* BaMgAsH (space group P4/nmm): HSE calculated band-gap energy 2.00 eV
* I6MnRb2 (space group Fm-3m, No. 225): HSE calculated band-gap energy 0.00 eV
* Fe3CoPdNi (space group P3m1): HSE calculated band-gap energy 0.00 eV
* Be2S5Zn3 (space group R3m, No. 160), pressurized to 10 GPa: HSE calculated band-gap energy 3.49 eV
* CaHf3O9Pb2 (space group Cmmm, No. 65): DSH (remark: doubtful: the k-points may have missed a band edge, or a crossing of bands) calculated band-gap energy 4.99 eV
* ordered Hg0.5Cd0.5S0.5Te0.5 (space group R3m, No. 160), lattice fixed to that of HgZnSTe: revTPSS calculated band-gap energy 0.00 eV
* Co3Fe (space group P63/mmc, No. 194): HSE calculated band-gap energy 0.00 eV
* Ag4SiGeS6 (space group Cm), at 2 GPa: TPSS calculated band-gap energy 0.98 eV
* C10H12N2O8S2 (space group P-1, No. 2), under biaxial strain of +1% in the (001) plane: r2SCANh calculated band-gap energy 4.75 eV
* MgGa2Se4 (magnesium gallium selenide) (space group P-42m, No. 111): TPSSh calculated band-gap energy 2.05 eV; vs expt.: MgGa2Se4 (defect chalcopyrite-like, tetragonal, I-4): band gap 2.96 eV (powder, 300 K, UV-Vis-NIR diffuse reflectance)
* CFe2SnW (space group P4/mmm, No. 123), lattice fixed to that of Fe2CrCSn: r²SCAN calculated band-gap energy 0.00 eV
* NbS8Sn2Zr (space group Pm, No. 6): HSE06+D3(BJ) calculated band-gap energy 0.00 eV
* K2NiPbO4 (space group P2/m), spins alternating (100) planes: HISS calculated band-gap energy 3.17 eV
* ClF3PdRb2 (space group Amm2, No. 38): DD-r2SCANH calculated band-gap energy 6.18 eV
* Ge4Lu3Sc (space group Cm, No. 8), under biaxial strain of -2% in the (010) plane: HSE calculated band-gap energy 0.00 eV
* Au7Pt (space group I4/mmm, No. 139): HISS calculated band-gap energy 0.00 eV
* C15 Pt2Pu: HSE12 calculated band-gap energy 0.00 eV; vs expt.: band gap 0 eV (MgCu2 type, metallic, no gap)
* Ta2Si (ditantalum silicide) (space group I4/mcm, No. 140), under uniaxial strain of +2.4% in the [110] direction: GGA-PBEsol calculated band-gap energy 0.00 eV; vs expt.: unstrained Ta2Si (I4/mcm): band gap 0 eV (metallic, no gap)
* CrSi (chromium monosilicide) (space group P21/c, No. 14), under uniaxial strain of -3% in the [100] direction, other dimensions fixed: rSCAN calculated band-gap energy 0.00 eV; vs expt.: unstrained CrSi (P213): band gap 0 eV (metallic, no gap)
* Nb6Cr2Sn (space group Imm2), +1.5% biaxial strain in the (001) plane: LDA calculated band-gap energy 0.00 eV
* ordered Ni3Si0.5Ge0.5 (space group P4/mmm, No. 123), under uniaxial strain of +2% in the [100] direction: vdW-DF calculated band-gap energy 0.00 eV
* FeIr2Rh (space group I-4m2, No. 119): HISS calculated band-gap energy 0.00 eV
* FePb (space group P6/mmm, No. 191), parallel magnetic moments: optPBE-vdW calculated band-gap energy 0.00 eV
* ordered SbGaS0.5Se2.5 (space group Cm, No. 8): r2SCAN+D4 calculated band-gap energy 0.45 eV
* Pt2In3 (space group P-3m1), -4.5% uniaxial strain along [0001], other dimensions held: r²SCAN calculated band-gap energy 0.00 eV
* Cu2SrSnSe4 (space group I-42m): GW (G₀W₀@HSE06) calculated band-gap energy 1.05 eV
* FeH4Na2 (space group Fmmm, No. 69), parallel magnetic moments: LDA calculated band-gap energy 0.00 eV
* C14H12F12I2N2 (space group P-1, No. 2), pressurized to 2 GPa: r2SCAN+D3(BJ) calculated band-gap energy 4.16 eV
* Sr4MgZnSb4 (space group Cm): evGW0@r2SCAN calculated band-gap energy 1.38 eV
* ordered Ba0.5Ca1.5Rh3Cu (space group R3m, No. 160), under uniaxial strain of -1.2% in the [0001] direction: GGA-PBEsol calculated band-gap energy 0.00 eV
* Co4PdSi5 (space group P4/m): HISS calculated band-gap energy 0.00 eV
* B8 magnesium telluride: M06 calculated band-gap energy 2.08 eV; vs expt.: MgTe (F-43m): band gap 3.67 eV (2 K)